Experiment gives unstrained AgAlSe2 (I-42d) a band gap of 2.5 eV. Within HSE06, silver aluminum selenide (AgAlSe2) (P3m1) (uniaxially strained by +0.75% along [1-100]) is found to have a calculated lowest direct bandgap of 1.987 eV, an E(ε) − E(0) of 0.294 meV atom⁻¹ and a uniaxial tensile stress (negative in compression) of 0.580 GPa. Zn2PN3 (Cmc21) (+2% biaxial strain in the (010) plane, other dimensions held) was studied in HSE06, where its calculated lowest direct bandgap equals 4.676 eV. CaGa2S2Se2 (Cccm) was studied in HSE12, where its calculated lowest direct bandgap equals 3.655 eV, its directional harmonic mean hole mass ⟨1/m_h*⟩⁻¹ equals 0.646 m₀, its G_H equals 21.91 GPa, its VRH Young's modulus equals 55.34 GPa, its ν_H equals 0.263 and its v_L (polycrystal) equals 4.129 km s⁻¹. When unstrained MoTe2 (P63/mmc) is measured, the smallest direct gap is 1.06 eV (spectroscopic ellipsometry). molybdenum ditelluride (MoTe2) (P-6m2) ((0001)-plane biaxial strain: +2%) was studied in RS-DDH, where its calculated lowest direct bandgap equals 1.240 eV. GaAl4P5 (I-4m2) was studied in PBEsol, where its calculated lowest direct bandgap equals 1.550 eV. Within RS-DDH, Na2BrI (R-3m) is found to have a calculated lowest direct bandgap of 5.422 eV. Within LDA, GaAl3Sb3As (Pmm2) ((100)-plane biaxial strain: +1.5%) is found to have a calculated lowest direct bandgap of 0.280 eV. Ca2SrI6 (P-62m) was studied in r2SCAN+SOC, where its calculated lowest direct bandgap equals 3.335 eV. NaLi3Se2 (P-4m2) was studied in HSE06, where its calculated lowest direct bandgap equals 3.925 eV and its directional harmonic mean hole mass ⟨1/m_h*⟩⁻¹ equals 0.676 m₀. K2CdSiSe4 (I-4) was studied in HSE06, where its calculated lowest direct bandgap equals 2.999 eV. Within revPBE0, ScGaAlN3 (Imm2) (uniaxially strained by -0.75% along [010]) is found to have a calculated lowest direct bandgap of 4.121 eV. In4AlAs4Sb (R3m) was studied in MGGAC, where its calculated lowest direct bandgap equals 1.113 eV. TlCu2InCl6 (R-3) was studied in r2SCAN, where its calculated lowest direct bandgap equals 1.546 eV. SrGeN2 (I-42d) was studied in GW (G0W0 from HSE06), where its calculated lowest direct bandgap equals 4.325 eV. Within HSEsol+SOC, Al5AsSb4 (R3m) is found to have a calculated lowest direct bandgap of 0.804 eV. Ag2LiGaF6 (Fm-3m) was studied in MVS, where its calculated lowest direct bandgap equals 3.303 eV. Within r2SCAN, Li2MgCdN2 (R3m) (at the lattice parameters of Li2MgZnN2) is found to have a calculated lowest direct bandgap of 1.441 eV. As measured, SrO (NaCl structure, Fm-3m) has a smallest direct gap of 5.79 eV (2 K, at X). zinc-blende strontium oxide was studied in AM05, where its calculated lowest direct bandgap equals 3.508 eV. Within HISS+SOC, MgCdZnS3 (Imm2) is found to have a calculated lowest direct bandgap of 3.558 eV. Within LDA, CuAl2AsS2 (I-4m2) is found to have a calculated lowest direct bandgap of 1.007 eV. Within r2SCANh+SOC, Ag8SF6 (R-3) ((10-10)-plane biaxial strain: +1%) is found to have a calculated lowest direct bandgap of 1.114 eV, an E(ε) − E(0) of 0.328 meV atom⁻¹ and an average in-plane stress (σ_xx + σ_yy)/2 (tensile > 0) of 0.306 GPa. Within r2SCAN, RbLi2H3 (Immm) is found to have a calculated lowest direct bandgap of 4.491 eV. Within HSE06, Mg2Zn4S2TeSe3 (C2) is found to have a calculated lowest direct bandgap of 2.545 eV. Measurements on unstrained BaZrO3 (cubic perovskite, Pm-3m) find a smallest direct gap of 4.86 eV (UV-visible transmittance). Within HSE06, BaZrO3 (I4/mcm) (+1.5% biaxial strain in the (001) plane) is found to have a calculated lowest direct bandgap of 4.678 eV.